Simulation summary

PBEsol run on Ir2CuAl4 (R-3m), +1% biaxial strain parallel to (0001) finished: volume = 14.8 Å³/atom
r2SCAN run on SnZrTi2O8 (P422) finished: calculated smallest direct gap = 1.831 eV
PBEsol run on 3R-copper indium oxide finished: lowest optical phonon at the zone centre (negative if imaginary) = 125.4 cm⁻¹
MACE-MPA-0 (machine-learned potential) run on Rh2O3(II)-type gallium(III) oxide finished: volume = 9.7 Å³/atom; vs experimental value: Ga2O3 (C2/m): volume = 10.44 Å³/atom (273 K, diffraction)
HSE06 run on Sn2CdZnSe4 (I-42m) (remark: doubtful: it includes the strain energy of another functional's geometry) finished: formation energy = -0.40 eV/atom
PBEsol run on Ta3Mn8Hg (P3m1) finished: volume = 12.7 Å³/atom
r²SCAN+D3(BJ)-ATM run on CH7N7O4 (Pc), under an applied pressure of 1.5 GPa finished: volume = 8.4 Å³/atom; vs experimental value: CH7N7O4 (Pc) at ambient pressure: volume = 9.59 Å³/atom (293 K, diffraction)
PBEsol run on Al6BP7 (R3m) finished: formation energy = -0.43 eV/atom
HSE06 run on carbon diselenide (CSe2) (P-3m1) finished: density of states within about 0.2 eV of the Fermi level = 0.481 states/eV per atom, mean Fermi velocity = 7.452 10⁵ m/s
SevenNet-0 (machine-learned potential) run on ReNi7 (Fm-3m) finished: bulk modulus = 229 GPa
DD-RSH-CAM run on Ca6SO2I6 (P-31m) finished: calculated band gap = 4.24 eV
HSE06 run on Na4MgSi2Se6 (C2), -1% axial strain in the [100] direction finished: longest distance from Si to its first shell of neighbours = 2.312 Å, mean transverse strain = 0.248 %
rVV10 run on C5FeO5 (C2/c), -1.2% biaxial strain parallel to (100) finished: energy relative to the unstrained cell = 0.318 meV/atom, mean in-plane stress, positive in tension = -0.287 GPa
MACE-MPA-0 (machine-learned potential) run on TaMn4PtC2 (Immm) finished: bulk modulus = 198 GPa
HSE06 run on Sb2CrO2S3 (I4/mmm), ferromagnetic (110) planes stacked antiferromagnetically finished: net magnetic moment = 0.00 μB/atom
vdW-DF3-opt1 run on Ca4Mg2As2BiSb (Cm), [001] axis strained by +1%, remaining dimensions unchanged finished: calculated smallest direct gap = 0.960 eV
r²SCAN+D3(BJ) run on C5H5NS3 (P-1) finished: calculated smallest direct gap = 1.637 eV
rVV10 run on C4F6 (R-3m), under an applied pressure of 1.5 GPa finished: volume = 12.0 Å³/atom
HSE06+D3(BJ) run on HfZr3STe7 (P3m1), +1.6% biaxial strain parallel to (0001) finished: calculated band gap = 0.00 eV
rVV10 run on silicon ditelluride (SiTe2) (Pa-3) finished: formation energy = 0.24 eV/atom
HSE06 run on HgAg4As2 (R-3m) finished: calculated band gap = 0.00 eV
PBEsol run on NbRuN (P4/nmm) finished: bulk modulus = 308 GPa
r²SCAN+rVV10 run on Ti3RhCo4Ir4 (P2/m) (remark: doubtful: it includes the strain energy of another functional's geometry) finished: formation energy = -0.51 eV/atom
r2SCAN run on Hg8SeTe7 (Pmm2), -2.4% biaxial strain in the (001) plane finished: energy relative to the unstrained cell = 4.780 meV/atom, mean in-plane stress, positive in tension = -0.943 GPa